DFT results

Crystal	Symmetry	System	Method	Remark	Result	expt.
MgSnH6	R-3	-	r²SCAN	-	calculated band gap 1.42 eV	-
ordered Ga$_{0.6}$Al$_{0.4}$P$_{0.6}$As$_{0.4}$	R3m	-	LDA	-	calculated band gap 1.26 eV	-
CuSr$_2$Sb$_2$O$_8$	C2/m	on the lattice of Sr2CuP2O8	PBEsol0	-	largest spin moment on one atom 0.696 μB; median energy of the optical transitions 12.57 eV	-
PuPt2	Fd-3m	-	r²SCAN	-	density of states within about 0.2 eV of the Fermi level 1.651 states/eV per atom; spin polarisation near the Fermi level 68.42 %; largest spin moment on one atom 5.145 μB	-
RuNi2Ga	P4/mmm	-	MACE-MPA-0 (machine-learned potential)	-	bulk modulus 177 GPa	-
Au2Ag2In	C2/c	-	GGA-PBEsol	-	volume 17.6 Å³ per atom	-
ordered Hf$_{0.5}$Zr$_{0.5}$TiMnRu	P-4m2	-	GGA-PBEsol	-	lowest optical phonon at the zone centre (negative if imaginary) 106.3 cm⁻¹	-
PbMgSe2	Amm2	-	r²SCANh	-	calculated smallest direct gap 1.677 eV	-
In$_3$Au$_3$Ni$_3$Co	P3m1	-	r²SCAN	-	density of states within about 0.2 eV of the Fermi level 0.570 states/eV per atom; spin polarisation near the Fermi level -17.39 %; largest spin moment on one atom 1.565 μB	-
ordered Cs$_{1.5}$Na$_{1.5}$Sb	P3m1	-	HSE	-	calculated band gap 0.58 eV	-
PdAuAg2Ga6	P2	-	optB86b-vdW	doubtful: it includes the strain energy of another functional's geometry	energy of formation -0.11 eV per atom	-
Al$_3$Fe$_2$Mn	Cmmm	at 4 GPa	LDA	-	calculated band gap 0.00 eV	-
CdSrRb$_2$P$_2$	P-4m2	-	PET-OMAD-S (machine-learned potential)	-	shear modulus (Hill average) 13.08 GPa; Young's modulus (Hill average) 33.46 GPa; elastic constant C11 44.64 GPa; elastic constant C12 19.50 GPa; elastic constant C13 15.02 GPa; elastic constant C33 39.90 GPa	-
C$_{26}$H$_{16}$O$_2$	P2$_1$/c	at 1.5 GPa	PET-OMat-S+D3(BJ) (machine-learned potential)	-	volume 8.9 Å³ per atom	C26H16O2 (P21/c) at ambient pressure: volume = 10.26 Å³/atom (296 K, diffraction)
CsKH2Cl4	I422	-	GGA-PBEsol	-	lowest optical phonon at the zone centre (negative if imaginary) 31.84 cm⁻¹; mean electronic relative permittivity 2.564; long-wavelength refractive index (mean over directions) 1.601; birefringence (extraordinary less ordinary index) -0.115	-
TlSbF$_4$	C2	-	SevenNet-0 (machine-learned potential)	doubtful: it relaxed to a cell whose proportions differ from the given one's by over 8%	lowest optical phonon at the zone centre (negative if imaginary) 29.81 cm⁻¹	-
Sc$_2$HgCu$_2$S$_5$	Cm	-	MACE-MPA-0 (machine-learned potential)	-	bulk modulus 57 GPa	-
Pb$_6$S$_2$SeTe$_3$	Pmmm	-0.75% biaxial strain in the (001) plane	HSE	-	calculated smallest direct gap 0.380 eV; energy relative to the unstrained cell 1.048 meV/atom; mean in-plane stress, positive in tension -0.719 GPa	-
AlRhU	P-62m	-	HSE	-	density of states within about 0.2 eV of the Fermi level 0.464 states/eV per atom; spin polarisation near the Fermi level 10.87 %; largest spin moment on one atom 1.983 μB	ordered moment = 0.94 μB (ZrNiAl type, for U, polarized neutron diffraction)
NbZrW2C4	P2/m	on the lattice of HfZrW2C4	PET-OMAD-S (machine-learned potential)	-	bulk modulus 272 GPa	-
Rh$_4$La$_3$Ge$_4$	Immm	-	GGA-PBEsol	-	energy of formation -0.93 eV per atom	-
ordered Hg$_{0.4}$Zn$_{0.6}$Te	R3m	-	HSE	-	volume 31.5 Å³ per atom	-
VZrMgSrO$_6$	F-43m	-	GGA-PBEsol	-	volume 12.2 Å³ per atom	-
Cr$_3$Hf$_2$Si	P6$_3$/mmc	-	HSE	-	calculated band gap 0.00 eV	-
K₂TiBr₄I₂	C2/m, no. 12	at 6 GPa	r²SCAN	-	volume 27.8 Å³ per atom	-
Pt$_3$S$_2$Se$_2$Te$_2$	P3m1	+3% uniaxial strain along [11-20]	r²SCAN+rVV10	-	density of states within about 0.2 eV of the Fermi level 0.260 states/eV per atom; energy relative to the unstrained cell 6.829 meV/atom; uniaxial stress, positive in tension 3.414 GPa	-
InZn$_2$Sb$_2$	I4/mmm	+2.4% biaxial strain in the (110) plane, other dimensions held	vdW-DF3-opt1	-	calculated band gap 0.00 eV	-
Hf2NiCu3AlGa	P3m1	at 7.5 GPa	r²SCAN	-	change in volume -4.353 %	-
dimorphite (As4S3)	Pnma	+1% biaxial strain in the (001) plane, other dimensions held	SCAN	-	mean electron mass 1.11 electron masses	-
Ni$_5$Pu	P6/mmm	+0.5% biaxial strain in the (0001) plane	GGA-PBEsol	-	lattice constant a 4.828 Å; lattice constant c 3.884 Å; density 11.39 g/cm³; mean distance to the nearest neighbour 2.456 Å; shortest distance from Pu to its first shell of neighbours 2.787 Å; longest distance from Pu to its first shell of neighbours 3.098 Å	unstrained Ni5Pu (CaZn5 type, P6/mmm): a = 4.861, c = 3.982 Å (Ni-rich limit), density = 10.8 g/cm³ (X-ray)
HfTi2N2	Immm	-	PBEsol+DMFT	-	largest lasting moment of a d shell in the paramagnet 0.085 μB; largest instantaneous moment of a d shell 1.505 μB; mass enhancement of the quasiparticles 1.141	-
NaBrF$_6$	R-3m	-	TASK	-	calculated smallest direct gap 4.213 eV	-